{"compound": "rhombohedral Co2 Ir3", "space_group": "R-3m", "system": "(10-11) slab, 9.2 Å film", "method": "DFT-r2SCAN", "computed band gap Eg [eV]": 0.00}
{"compound": "rhombohedral F6 Mg1 Pd1", "space_group": "R-3", "system": "(10-10) slab, 5.8 Å film", "method": "HISS", "computed band gap Eg [eV]": 0.00}
{"compound": "CaInO2Cl", "space_group": "C2/m", "system": "(100) surface, 5.4 Å film", "method": "DFT-r2SCAN", "computed band gap Eg [eV]": 2.13}
{"compound": "rhombohedral As6 Mg1 Sc3 Zn5", "space_group": "R3", "method": "HISS", "computed band gap Eg [eV]": 0.00}
{"compound": "tetragonal Ca2 N2 Rh1", "space_group": "I4/mmm", "method": "DFT-PBEsol", "computed band gap Eg [eV]": 0.00}
{"compound": "trigonal Co2 Mo3 Ru1 Si3", "space_group": "P3m1", "method": "HSEsol", "computed band gap Eg [eV]": 0.00}
{"compound": "orthorhombic Ba1 F4 H2 O2 Te1", "space_group": "Pmn2_1", "experiment": "optical gap 5.9 eV", "method": "HISS", "computed band gap Eg [eV]": 7.19}
{"compound": "tetragonal Nb1 Ru4 Ti3", "space_group": "P4/mmm", "system": "(110) slab, 6.5 Å film", "method": "DFT-HSE06", "computed band gap Eg [eV]": 0.00}
{"compound": "tetragonal Mg1 Pb4 S1 Se2 Te2", "space_group": "I4mm", "method": "r²SCANh", "computed band gap Eg [eV]": 1.04}
{"compound": "rhombohedral La2 Y3", "space_group": "R-3m", "system": "(11-20) slab, 5.4 Å film", "method": "HSE12", "computed band gap Eg [eV]": 0.00}
{"compound": "half-Heusler MnPtSn", "space_group": "F-43m", "method": "HSE12s", "computed band gap Eg [eV]": 0.00}
{"compound": "trigonal dysprosium oxysulfide (Dy2O2S)", "space_group": "P-3m1", "method": "DFT-r2SCAN", "computed band gap Eg [eV]": 0.41}
{"compound": "monoclinic Be1 S2 Zn1", "space_group": "Cm", "system": "(11-20) slab, 7.2 Å film", "method": "HSEsol", "computed band gap Eg [eV]": 4.15}
{"compound": "tetragonal Ir1 Ni1", "space_group": "I4_1/amd", "system": "(001) slab, 5.6 Å film", "method": "r²SCAN+rVV10", "computed band gap Eg [eV]": 0.00}
{"compound": "monoclinic Ag1 Al5 Cu2 Ni1 Ru1", "space_group": "Cm", "method": "DFT-r2SCAN", "computed band gap Eg [eV]": 0.00}
{"compound": "Ba3 Cu1 Pd3", "system": "film, in (001) orientation,, about 15 Å thick (on the ordered crystal's own axes), with Rh for the outermost Pd", "method": "DFT-HSE06", "computed band gap Eg [eV]": 0.00}
{"compound": "KRhSe2", "space_group": "P-3m1", "method": "evGW0@r²SCAN", "computed band gap Eg [eV]": 1.60}
{"compound": "Zr6RuTeSe", "space_group": "P-6", "method": "DFT-HSE06", "computed band gap Eg [eV]": 0.00}
{"compound": "orthorhombic Al4 Hf1 Ni2 Y1", "space_group": "Amm2", "system": "(010) slab, 10.1 Å film", "method": "DFT-r2SCAN", "computed band gap Eg [eV]": 0.00}
{"compound": "orthorhombic Hf1 Mn2 O8 W1", "space_group": "Cmmm", "system": "(010) slab, 3.5 Å film", "method": "HSEsol", "remark": "not the ground state", "computed band gap Eg [eV]": 2.69}
{"compound": "trigonal Hg1 S3 Zn2", "space_group": "P3m1", "system": "(11-20) slab, 5.8 Å film", "method": "DFT (LDA)", "computed band gap Eg [eV]": 2.07}
{"compound": "trigonal Co2 Ge2 Ni1 Pd1", "space_group": "P3m1", "system": "(11-20) slab, 6.0 Å film", "method": "HISS", "computed band gap Eg [eV]": 0.00}
{"compound": "tetragonal Ag3 Cu1", "space_group": "P4/mmm", "system": "(110) slab, 4.0 Å film", "method": "DFT-HSE06", "computed band gap Eg [eV]": 0.00}
{"compound": "Ag2In", "space_group": "Pnma", "system": "(010) surface, 4.2 Å film", "method": "DFT-HSE06", "computed band gap Eg [eV]": 0.00}
{"compound": "tetragonal Hf1 Mo2 O18 Ti1 W2", "space_group": "I4mm", "method": "DFT-PBEsol", "computed band gap Eg [eV]": 0.00}
{"compound": "tetragonal Cu2 Ge1", "space_group": "P4/nmm", "system": "(001) slab, 11.9 Å film", "method": "DFT-HSE06", "computed band gap Eg [eV]": 0.00}
{"compound": "tetragonal Ba1 Ge2 Ir1 Ru1", "space_group": "I-4m2", "system": "(100) slab, 8.5 Å film", "method": "DFT-HSE06", "computed band gap Eg [eV]": 0.17}
{"compound": "Cd4ZnTe5", "space_group": "Cm", "experiment": "Cd0.8Zn0.2Te (alloy, F-43m): optical gap 1.57 eV (300 K, transmission cut-on energy, optical transmission)", "method": "r²SCAN+SOC", "computed band gap Eg [eV]": 0.96}
{"compound": "BaTlSb", "space_group": "P63mc", "method": "DFT-HSE06", "computed band gap Eg [eV]": 1.11}
{"compound": "hexagonal B1 Fe1 Ta1", "space_group": "P-62m", "system": "(10-10) slab, 5.1 Å film", "method": "DFT-HSE06", "computed band gap Eg [eV]": 0.00}
{"compound": "monoclinic La1 Pd2 Sn2", "space_group": "C2/m", "method": "DFT-HSE06", "computed band gap Eg [eV]": 0.00}
{"compound": "Lu1 Sn2 Zn1", "system": "film, in (100) orientation,, about 8 Å thick", "method": "DFT-HSE06", "computed band gap Eg [eV]": 0.00}